Calculated properties

compound, symmetry, case, experimental value, method, remark, result
γ-TeO2, P212121, -, "b = 4.881 Å (single crystal, 296 K, single-crystal X-ray diffraction, on the paper's own axes); TeO2 (tetragonal, P41212): density 6.018 g/cm³ (298 K, X-ray density)", DFT (r2SCAN), -, b lattice parameter 4.883 angstrom; lattice parameter c 8.783 angstrom; density 5.574 g/cc; mean distance to the closest neighbouring atom 1.875 angstrom; shortest Te nearest-neighbour distance 1.859 angstrom; maximum first-shell bond length around tellurium 2.178 angstrom
LiMg3O4Tl, Cm, -, -, DFT (LDA), -, heat of formation -2.39 eV/atom
PtS6SnTi, P3m1, -, -, r²SCAN+D3(BJ), -, density 5.010 g/cc; mean distance to the closest neighbouring atom 2.458 angstrom; cell length a 3.542 angstrom; lattice parameter c 16.90 angstrom; average of the 6 shortest interatomic distances from the Ti site 2.450 angstrom
L21 Co2GaTa, -, -3.6% (001) biaxial strain, -, PET-OMat-S (machine-learned potential), without LO-TO splitting, highest-frequency Γ mode without LO–TO splitting 212 1/cm
S2Se2TiW, Cm, -, -, optB88-vdW, -, electronic DOS in a window of about ±0.2 eV centered on the Fermi energy 0.539 states/eV per atom
chalcopyrite AuInS2, -, -, -, TM, -, heat of formation -0.22 eV/atom
CGe2Pb5, I-42m, -, -, PET-MAD-S 1.6 (machine-learned potential), -, modulus of rigidity (Hill average) 20.39 GPa; VRH Young's modulus 53.67 GPa; single-crystal elastic constant C11 69.90 GPa; single-crystal elastic constant C12 40.54 GPa; single-crystal elastic constant C13 38.04 GPa; single-crystal elastic constant C33 65.67 GPa
Al2Cu2S3Te, C2, -, -, PET-MAD-S 1.6 (machine-learned potential), -, V/N 20.3 A^3/atom
Hf2Ir, I4/mmm, -, -, DFT (LDA), -, electronic DOS in a window of about ±0.2 eV centered on the Fermi energy 0.636 states/eV per atom; ⟨vF⟩ 3.975 10⁵ m/s
Al2As5B2In, R3m, -, -, MACE-MPA-0 (machine-learned potential), without LO-TO splitting, highest-frequency Γ mode without LO–TO splitting 444 1/cm
Ag4As2Ca, R-3m, with the lattice vectors of Ag4CaSb2, -, DFT (r2SCAN), -, electronic DOS in a window of about ±0.2 eV centered on the Fermi energy 0.054 states/eV per atom
CaO8Tc2, P-3m1, -, -, rVV10, doubtful, hole conductivity effective mass (directional harmonic mean) 3.154 m0
ThCr2Si2-type As2Rh2Sr, -, +1.2% [001] uniaxial strain, -, hybrid DFT (HSE06), -, V/N 19.8 A^3/atom
NbZn2, P6/mmm, -, NbZn2 (P63/mmc): volume 15.02 Å³/atom (diffraction), WC, -, V/N 14.9 A^3/atom
Co2PSiY, I4mm, -, -, rev-vdW-DF2, -, electronic DOS in a window of about ±0.2 eV centered on the Fermi energy 0.712 states/eV per atom; spin polarisation in the vicinity of the Fermi level 27.11 %; highest spin moment of any atom 0.300 Bohr magnetons
As2Ba2Mn3O2, I-4m2, -, -, SOGGA, -, V/N 17.9 A^3/atom
1T-VTe2, P-3m1, -, -, rVV10, -, electronic DOS in a window of about ±0.2 eV centered on the Fermi energy 0.879 states/eV per atom; ⟨vF⟩ 1.853 10⁵ m/s; spin polarisation in the vicinity of the Fermi level 74.21 %; highest spin moment of any atom 1.356 Bohr magnetons
Al2BrCuS3, Cm, -, -, DFT (r2SCAN), -, mean electronic dielectric constant ε∞ 4.812; isotropically averaged refractive index n(λ → ∞) 2.194
LiBC4As4, P-43m, -, -, r²SCAN+D3(BJ)-ATM, without LO-TO splitting, highest-frequency Γ mode without LO–TO splitting 1358 1/cm
AuMg4, I4/mmm, -, -, PET-MAD-S 1.6 (machine-learned potential), doubtful: it relaxed to a cell whose proportions differ from the given one's by over 8%; without LO-TO splitting, highest-frequency Γ mode without LO–TO splitting 294 1/cm
Au2InSr, R-3m, -, -, DFT-PBEsol, -, lowest zone-center optical phonon frequency (negative if imaginary) 50.75 1/cm; ρph(300 K) in the ab plane 12.89 μΩ·cm; phonon resistivity ρph parallel to c at T = 300 K 41.54 μΩ·cm; electron-phonon coupling constant λ 0.630; electron mean free path at 300 K 7.079 nm
Rb4Li4Te3Se, I4mm, -, -, hybrid DFT (HSE06), -, density 3.701 g/cc; mean distance to the closest neighbouring atom 3.025 angstrom; cell length a 6.888 angstrom; lattice parameter c 15.72 angstrom; average distance between Te and its 4 nearest neighbours 2.884 angstrom; average distance between Se and its 4 nearest neighbours 2.673 angstrom
AgAl2NiTi2, P-6m2, -, -, hybrid DFT (HSE06), doubtful: it includes the strain energy of another functional's geometry, heat of formation -0.28 eV/atom
AgCu4Ti, F-43m, applied [001]–[110] shear of +1.5%, -, EAM (force field), without LO-TO splitting, highest-frequency Γ mode without LO–TO splitting 357 1/cm
Ag2C3CuN3S3, Cm, -, -, hybrid DFT (HSE06), -, V/N 21.5 A^3/atom
Ga3BN3P, P3m1, -, -, mBJ, -, calculated band gap 1.66 eV
delafossite CuScO2, R-3m, -, -, DFT-PBEsol, without LO-TO splitting, highest-frequency Γ mode without LO–TO splitting 600 1/cm
TiSiO4, P63mc, -, -, DFT-PBEsol, -, calculated min. direct gap 4.136 eV
Hg3Te4Zn, Amm2, at a pressure of 1 GPa, -, SOGGA11, -, lowest zone-center optical phonon frequency (negative if imaginary) 19.70 1/cm
AlAuO8Se2, C2/m, -, -, DFT-PBEsol, -, heat of formation -0.99 eV/atom
AsCaClMg, R-3m, at a pressure of 6 GPa, -, HSE06+D3, -, ΔV/V0 -13.24 %
Cd2S2Se3Zn3, Imm2, "ε = -2.25% along [010], all other strain components zero", -, DD-PBE0, -, calculated band gap 2.16 eV